First-principles data

[r2SCAN+rVV10] TiCu2Cs2Se4 (P42/mcm): atomic volume = 26.9 Å^3/atom; vs experiment: volume = 27.08 Å³/atom (153 K, diffraction)
[r2SCAN+U] V3FeO8 (Amm2): theoretical density = 4.58 g/cm³, energy relative to competing phases = 24 meV atom⁻¹
[r2SCAN] Ta3TiSr4O12 (P4/mmm): reflectivity difference ΔR between polarisations at λ = 633 nm = 7 points, avg. imaginary dielectric constant from band-to-band transitions (800–2500 nm) = 0.6, ⟨σ_abs⟩/V over the 700–1350 nm band for a small sphere in H₂O = 52.6 μm² per μm³, ⟨σ_abs⟩/V over the 400–700 nm band for a small sphere in H₂O = 7.1 μm² per μm³
[r2SCAN0] Hf5Ga2Sc2O16 (C2/m): computed bandgap energy = 6.98 eV
[HSE06] InCdPS (R3m), no spin: computed bandgap energy = 1.32 eV
[r2SCAN, for one domain at 0 K] Na2TiF6 (sodium hexafluorotitanate) (R3): abs(d_33) = 6.2 pC/N
[strained cells' stresses (r2SCAN+rVV10)] PbCsSb (P63mc), temperature: 600, bands: hse06, carriers: holes, doping: 19: longitudinal modulus used as AMSET input = 37 GPa
[r2SCAN+U] ludwigite-type Cu2CoO5B: G-modulus = 65 GPa, Young modulus = 172 GPa
[r2SCAN+U] Fe2Mn3K2O10(001) slab (C2/m) (remark: may be polar): surface energy per unit area = 1.11 J/m²
[r2SCAN] Pb4Lu2O7 (I4), no spin: atomic volume = 19.4 Å^3/atom
[r2SCAN] LiBeSb (F-43m): enthalpy of formation = -0.34 eV atom⁻¹
[r2SCAN] Dy2PbN (P63/mmc), (10-10) surface: surface energy per unit area = 1.04 J/m²
[r2SCAN] Ta3HoO6 (P6322) (remark: 4f moments left out): net spin moment = 0.00 μB/atom
[r2SCAN] Sr2Ti2O5 (P42/mmc), wavelength: 633, thickness: 10: reflectivity difference ΔR between polarisations at λ = 633 nm = 7 points, ⟨σ_abs⟩/V over the 400–700 nm band for a small sphere in H₂O = 3.5 μm² per μm³, ⟨σ_abs⟩/V over the 700–1350 nm band for a small sphere in H₂O = 26.3 μm² per μm³, avg. imaginary dielectric constant from band-to-band transitions (800–2500 nm) = 0.7
[Boltzmann equation in the hybrid HSE06] ZrNi3Y4O14 (R-3m), temperature: 300: orientationally averaged κ_ph at T = 300 K from the BTE with HSE06 force constants = 3.01 W m⁻¹ K⁻¹, lowest directional lattice thermal conductivity at 300 K from the Boltzmann transport equation with HSE06 = 2.90 W m⁻¹ K⁻¹, ratio of κ_L along the most conductive direction to that along the least conductive at 300 K (Boltzmann transport, HSE06) = 1.12, mean relative phonon linewidth at 300 K (BTE, HSE06) = 4.14 %, ratio of coherences' conductivity κ_C to total lattice thermal conductivity at 300 K (Boltzmann equation, HSE06) = 19.82 %
[r2SCAN] Au4Pt (I4/m): net spin moment = 0.00 μB/atom
[r2SCAN+rVV10] In2HgTe4(11-20) slab (R3): surface energy per unit area = 0.36 J/m²
[PBEsol, for the best-conducting or the mean polarisation] Cs2Rb4O (I41/acd), wavelength: 633, thickness: 10: energy of the first plasmon for the polarisation of highest conductivity or averaged over polarisations = 2.53 eV
[r2SCAN] AlLiSi (F-43m): B_0 = 67 GPa
[r2SCAN] BiNaCs(001) slab (I4/mmm): work function φ = 1.28 eV
[r2SCAN] ordered Li3Sn0.5Ge0.5 (P4/mmm): theoretical density = 2.96 g/cm³, energy relative to competing phases = 27 meV atom⁻¹, cohesion energy = 2.45 eV atom⁻¹, electronic DOS g(E_F) = 0.32 per eV per atom
[strained cells' stresses (r2SCAN+rVV10)] Mg2Sr2Sb3 (C2/m): longitudinal modulus used as AMSET input = 75 GPa
[r2SCAN] stillwellite-type lanthanum borogermanate (P31): absolute ratio of negative- to positive-Grüneisen mode contributions to thermal expansion at 300 K, calculated with r²SCAN = 4 %, r2SCAN full-QHA average linear CTE at 300 K = 4.3 10⁻⁶/K
[HSE06 with spin-orbit coupling where it matters, averaged at 300 K, over all directions] Sc2YN3 (P-3m1): average effective mass of holes with the HSE06 hybrid functional = 0.49 m_0
[r2SCAN+rVV10] MoB2S4 (P3): theoretical density = 3.61 g/cm³, energy relative to competing phases = 22 meV atom⁻¹, cohesion energy = 5.10 eV atom⁻¹
[HSE06] CdCu2BS3Br (Pmn21): atomic volume = 19.3 Å^3/atom
[r2SCAN] NbK4O4 (P-421c) (remark: the magnetic order is undecided): net spin moment = 0.05 μB/atom
[r2SCAN] ZrNiGe (Pnma): atomic volume = 15.5 Å^3/atom
[r2SCAN] CuAu2Zn3 (P-3m1): RMS Fermi velocity v_F,rms = 13.57 10⁵ m/s
[r2SCAN+U] FeTi2SbO8 (C2/m) (remark: without LO-TO splitting): ω_max(Γ) = 797 cm⁻¹
[r2SCAN] Bi2La5O12 (C2/m): reflectivity difference ΔR between polarisations at λ = 633 nm = 7 points, avg. imaginary dielectric constant from band-to-band transitions (800–2500 nm) = 0.0, ⟨σ_abs⟩/V over the 700–1350 nm band for a small sphere in H₂O = 0.5 μm² per μm³, ⟨σ_abs⟩/V over the 400–700 nm band for a small sphere in H₂O = 2.3 μm² per μm³
[r2SCAN] perovskite lanthanum yttrium oxide: theoretical density = 6.00 g/cm³, energy relative to competing phases = 16 meV atom⁻¹, cohesion energy = 7.08 eV atom⁻¹